DFT results

compound  symmetry  system  method  calculated E_g^dir [eV]  measured
Rb2PdCl4 (rubidium tetrachloropalladate(II))  P4/mmm  -  rVV10  1.568  -
Sr2ZrSnO6  P4/mmm  -  optB88-vdW  4.003  -
Ga3AlSbPAs2  Pm  +1.5% biaxial strain in the (001) plane  PBE0@PBE  1.825  -
rock-salt MgSe  Fm-3m  -  HSE06+D3(BJ)  3.383  MgSe (zinc blende, F-43m): band gap 4.05 eV (300 K)
ZrSnS4  P-3m1  -  r²SCAN+rVV10  1.925  -
ordered W0.5Mo0.5O3  P4cc  ε_biax = -2.25% in the (001) plane  PBE0@PBE  3.256  -
ScAlN2  P3m1  -  rev-vdW-DF2  3.149  -
BaBr2 (barium dibromide)  Pnma  lattice parameters set to BaI2 values  HSE06@PBE  5.072  -
Pb2GaNbO6  P4/mmm  -  AM05  1.162  -
Y2GeSiO7  Pm  -2% biaxial strain in the (001) plane  HSE06@PBE  6.052  -
GaS  -  sheet, +1.2% biaxial strain in its plane  PW91  1.979  -
NaAsNF  R3m  -  PBE+D3(BJ)  2.133  -
InTe (indium(II) telluride)  P63/mmc  -  HSEsol  0.807  InTe (P63/mmc): band gap 2.1 eV (film, 1 layer, scanning tunnelling spectroscopy)
thortveitite-type indium digermanate  C2/m  ε_biax = +3% in the (001) plane  DFT-PBEsol  1.699  unstrained In2Ge2O7 (C2/m): band gap 4.43 eV
Lu2NAs  P3m1  -  PBE0@PBE  2.312  -
ZrPCl  P-4m2  2 GPa  DFT (LDA)  0.588  -